Simulation summary

Within PBE, Li3Si (R-3m) is found to have a net moment of 0.00 μB/atom. KB2PO6 (P21) was studied in r2SCAN, where its density equals 2.49 g/cm³, its energy above competing phases equals 8 meV/atom and its cohesive energy equals 5.88 eV/atom. TaLi3O4 (P4/mmm) was studied in r2SCAN, where its energy of formation equals -2.48 eV/atom. Within r2SCAN, BaRu2Sn2 (Fddd) is found to have a volume of 25.2 Å³/atom. Within HSE06, P2TeO7 (P1) is found to have a theoretical band gap of 4.98 eV. Within r2SCAN, CuAg2F6 (P21/c) is found to have an energy of formation of -1.49 eV/atom. Ba3In2S5I2 (I4/mmm) was studied in r2SCAN, where its net moment equals 0.00 μB/atom. Within r2SCAN, CoFe3YLu (R-3m) is found to have a largest atomic moment of 2.64 μB, a magnetisation of 0.84 T, a size of the spin polarisation at Fermi level of 4 % and a lead of parallel spins over the best other order of 123 meV per magnetic atom. Within r2SCAN, SnHgK2 (Cmcm) is found to have an energy of formation of -0.33 eV/atom. Within r2SCAN+rVV10, NiMn6Ca3As6 (P1) is found to have a theoretical band gap of 0.29 eV. TlAuS2 (P4/mbm) was studied in r2SCAN+rVV10, where its bulk modulus equals 37 GPa. NiTcF6 (P42nm) was studied in r2SCAN, where its volume equals 12.6 Å³/atom. Within PBE, LiSrAlF6 (P-31c) is found to have an energy of formation of -3.57 eV/atom. Within r2SCAN, UInNS2 (P4/nmm) is found to have a volume of 19.3 Å³/atom. Within r2SCAN, FeRe3V3Si (R3m) is found to have a largest atomic moment of 0.77 μB, a magnetisation of 0.00 T, a size of the spin polarisation at Fermi level of 0.0 % and a lead of parallel spins over the best other order of -2.3 meV per magnetic atom. Mo3VHf2 (R-3m) was studied in PBE, where its shear modulus equals 65.8 GPa and its Young's modulus equals 177 GPa. UPa2Th (I4/mmm) was studied in r2SCAN, where its net moment equals 0.00 μB/atom. When SnSe (orthorhombic (GeS-type, Pnma)) is measured, the ionisation energy is 4.92 eV ((100) face, XPS secondary cut-off). a rock-salt SnSe(210) slab was studied in PBE, where its ionization energy equals 4.28 eV. InMnO3 (P63cm) was studied in r2SCAN+U, where its density equals 6.24 g/cm³ and its energy above competing phases equals 0 meV/atom. In experiments on IrSr3NaO6 (R-3c), the volume is 14.08 Å³/atom (diffraction). Within r2SCAN, IrSr3NaO6 (R-3c) is found to have a volume of 14.1 Å³/atom. Ti2Sc2B5C (P-3m1) was studied in r2SCAN, where its energy of formation equals -0.90 eV/atom. Within r2SCAN, SnBaLi2Se4 (I-42m) is found to have a net moment of 0.00 μB/atom. In the lab, RbLuO2 (R-3m) shows a density of 7.6 g/cm³. RbLuO2 (R-3m) was studied in r2SCAN+rVV10, where its density equals 7.58 g/cm³, its energy above competing phases equals -122 meV/atom and its cohesive energy equals 5.80 eV/atom. Within PBE, RuSc2B6 (P6/mmm) is found to have a bulk modulus of 221 GPa. Within PBE, TiMg2B6 (P6/mmm) is found to have a shear modulus of 169 GPa and a Young's modulus of 386 GPa. Experiment gives CoSc2 (I4/mcm) a volume of 19.04 Å³/atom (diffraction). Within r2SCAN, CoSc2 (I4/mcm) is found to have a volume of 18.7 Å³/atom. Within r2SCAN+rVV10, Rb2HgGePo4 (I-42m) is found to have a bulk modulus of 19 GPa. Cu2HfP2 (P-3m1) was studied in HSE06, where its theoretical band gap equals 0.00 eV. When PbCl2 (Pnma) is measured, the volume is 25.91 Å³/atom (diffraction). Within r2SCAN, PbCl2 (P42/mnm) is found to have a volume of 33.6 Å³/atom. Within a test of r2SCAN+U's magnetic order (no splitting calculated), Fe4SiO5(PO4)F (Pmn21) is found to have a mean altermagnetic splitting in HSE06 of 0.000 eV. AuGaSe2 (Ibam) was studied in r2SCAN+rVV10, where its volume equals 24.0 Å³/atom. Within PBE, ErLaSeS2 (Pnma) is found to have a volume of 30.1 Å³/atom.